Task: estimate the r²SCAN result for MgGaAlSeSTe2 [P1].
Answer: volume 28.3 Å³ per atom

Experimentally, unstrained CsPbI3 (Pnma) has a volume of 47.46 Å³/atom (295 K, diffraction).
Task: estimate the MACE-MPA-0 (machine-learned potential) result for black orthorhombic caesium lead triiodide ((001) biaxial strain, ε = +0.5%).
Answer: volume 48.9 Å³ per atom

Task: estimate the PBEsol result for Bi₃Al₂Ga₃Sb₂ [C2].
Answer: volume 30.6 Å³ per atom

Q: What does PET-MAD-S 1.6 (machine-learned potential) give for Ag₄Hf₄ScY₃ [Cm]?
A: The volume is 22.6 Å³ per atom.

Task: estimate the PBEsol result for Zn₃Sr [R3̄m].
Answer: volume 21.9 Å³ per atom

Q: What does PET-OMAD-S (machine-learned potential) give for WGe2 [I4/mmm]?
A: The volume is 14.9 Å³ per atom.

Task: estimate the PET-OMAD-S (machine-learned potential) result for Zn₂CdSTe₂ [C222].
Answer: volume 24.0 Å³ per atom

Q: What does rigid-ion Morse (force field) give for Cu₂SrO₂ [I4₁/amd] ((001) biaxial strain, ε = +1%) (remark: doubtful: it relaxed to a cell whose proportions differ from the given one's by over 8%)?
A: The volume is 13.9 Å³ per atom.

Q: What does HSE06 give for ZnHg₂SnTe₄ [P4̄m2]?
A: The volume is 36.1 Å³ per atom.

Task: estimate the r²SCAN result for CuAgHgGeS4 [I-4].
Answer: volume 21.4 Å³ per atom

Q: What does HSE12s give for Nb4Mo [P-1]?
A: The volume is 17.3 Å³ per atom.

Measurements on Pt7Cu (Fm-3m) find a volume of 14.77 Å³/atom (diffraction).
Q: What does optB86b-vdW give for Pt7Cu [Fm-3m]?
A: The volume is 15.0 Å³ per atom.